Q: What does r2SCAN meta-GGA give for AgPt₂Se₄ in P2/m, No. 10?
A: The net magnetization is 0.0 Bohr magnetons per atom.

Q: What does r2SCAN+U give for AlTi3O8 in P-1?
A: The shear modulus μ is 59 GPa and the Young's modulus is 160 GPa.

Q: What does r2SCAN meta-GGA give for CdGaAlGeP₄ in I-4, No. 82?
A: The mean atomic volume is 21 Å^3/atom.

Q: What does r2SCAN meta-GGA give for CaYNi4 in Immm?
A: The mean atomic volume is 17 Å^3/atom.

Q: What does HSE06 hybrid DFT give for LiIrGa2 in Fm-3m?
A: The theoretical electronic band gap is 0.0 eV.
In experiments on it, the band gap is 0 eV (a metal, no gap).

Q: What does HSE06 hybrid DFT give for YCu2ScTe4 in P3m1?
A: The theoretical electronic band gap is 1.1 eV.

Q: What does r2SCAN+rVV10 give for Al₂VTe₄ in Cmmm, No. 65?
A: The largest site-resolved magnetic moment is 2.54 μ_B, the net magnetization is 0.00 T and the energy change from FM to the most stable non-FM ordering is -20 meV per magnetic atom.

Task: estimate the r2SCAN+rVV10 result for a (31-1)-oriented surface of Sc₅O₇ in C2/m, No. 12.
Answer: surface energy γ 1.5 J m⁻²

Q: What does r2SCANh give for Lu₂WO₆ in P4₂/mnm, No. 136?
A: The E_form is -3.2 eV atom⁻¹.

Task: estimate the r2SCAN meta-GGA result for Y₃NbO₇ in Imma, No. 74.
Answer: mean atomic volume 13 Å^3/atom

Q: What does r2SCAN+D4 give for LiC₆H₄O₃N·H₂O in P2₁/c, No. 14?
A: The mean atomic volume is 9 Å^3/atom.
Experiment gives it a volume of 9.57 Å³/atom (130 K, diffraction).

Q: What does r2SCAN+rVV10 give for CsSc3S5 in P21/m?
A: The weighted surface energy γ̄ (Wulff shape) is 0.57 J m⁻², the surface area fraction of the dominant form on the equilibrium crystal shape is 32 %, the equilibrium morphology flatness is 1.12, the elongation of the crystal's equilibrium form is 1.08, the sphericity of the equilibrium crystal shape is 0.88 and the ΔE_f (5 nm particle) is -2.061 eV atom⁻¹.

Q: What does r2SCAN+rVV10 give for Al₃SiTe₂ in R3m, No. 160?
A: The density ρ is 4.01 g/cm^3, the atomization energy per atom is 3.69 eV atom⁻¹ and the electronic DOS g(E_F) is 0.185 per eV per atom.

Task: estimate the DFT-LDA result for Sc₆Ta₃C₆S₂Br in P-3m1, No. 164.
Answer: spin-fluctuation repulsion μ_s 0.05

Q: What does r2SCAN meta-GGA give for Hf₇SnO₁₆ in P2, No. 3?
A: The shear modulus μ is 83 GPa and the Young's modulus is 216 GPa.

Q: What does r2SCAN+rVV10 give for Au₃VTe₄ in P-43m, No. 215?
A: The bulk modulus B is 31 GPa.

Q: What does r2SCAN meta-GGA give for LiPt3 in Cmmm?
A: The elongation of the crystal's equilibrium form is 1, the equilibrium morphology flatness is 1.01, the weighted surface energy γ̄ (Wulff shape) is 1.74 J m⁻², the ΔE_f (5 nm particle) is -0.270 eV atom⁻¹ and the sphericity of the equilibrium crystal shape is 0.93.

Q: What does r2SCAN+rVV10 give for ZnBe₄Se₅ in P2₁, No. 4?
A: The E_form is -0.9 eV atom⁻¹.

Task: estimate the r2SCAN+rVV10 result for VS in Pmmn.
Answer: net magnetization 0.0 Bohr magnetons per atom

Q: What does DFT (PBEsol) give for Mg₂Zr₇C₃N₆ in P-31m, No. 162?
A: The density ρ is 6.26 g/cm^3, the decomposition energy (negative if stable) is 22 meV per atom and the electronic DOS g(E_F) is 0.15 per eV per atom.

Q: What does r2SCAN meta-GGA give for Sr₅Pb₃F in I4/mcm, No. 140?
A: The bulk modulus B is 32 GPa.

Q: What does HSE06+D3 give for Cd3Zn(SH)SeS2Cl in P21/m?
A: The theoretical electronic band gap is 2.4 eV.

Q: What does r2SCAN meta-GGA give for Ba₃₅GdGe₁₆O₄ in Pm, No. 6?
A: The mean atomic volume is 36 Å^3/atom.

Q: What does r2SCAN, against HSE06's band edges give for O vacancy in Sc3AlO6 in R-3?
A: The oxygen vacancy donor level below the conduction band minimum is 2.04 eV and the ionization energy of the deepest defect level, measured from the nearer band edge is 2.80 eV.

Q: What does r2SCAN+rVV10 give for a (0001)-oriented surface of Sc₂PbB₃ in P-6m2, No. 187?
A: The work function φ is 4.5 eV.

Q: What does r2SCAN meta-GGA give for NiAg2In6 in P-3m1?
A: The net magnetization is 0.0 Bohr magnetons per atom.

Task: estimate the r2SCAN+rVV10 result for Cs₄Zr₅O₁₂ in P-3m1, No. 164.
Answer: density ρ 5.50 g/cm^3, decomposition energy (negative if stable) 43 meV per atom and atomization energy per atom 6.35 eV atom⁻¹

Task: estimate the r2SCAN+rVV10 result for zinc titanium nitride (ZnTiN₂) in P2₁, No. 4.
Answer: mean atomic volume 12 Å^3/atom

Task: estimate the DFT (PBEsol) result for Pd₅Au₄Sn in Cmmm, No. 65.
Answer: net magnetization 0.0 Bohr magnetons per atom

Q: What does r2SCAN+rVV10 give for ZnGe₂I₆ in Fdd2, No. 43?
A: The mean atomic volume is 36 Å^3/atom.

Q: What does HSE06 hybrid DFT give for IrSiP in Pmn2₁, No. 31?
A: The theoretical smallest direct band-gap energy E_g,dir is 1.09 eV and the bandgap calculated with spin–orbit coupling (SOC) is 0.36 eV.

Q: What does r2SCAN meta-GGA give for Li₆Be₂O₅ in C2, No. 5?
A: The E_form is -2.2 eV atom⁻¹.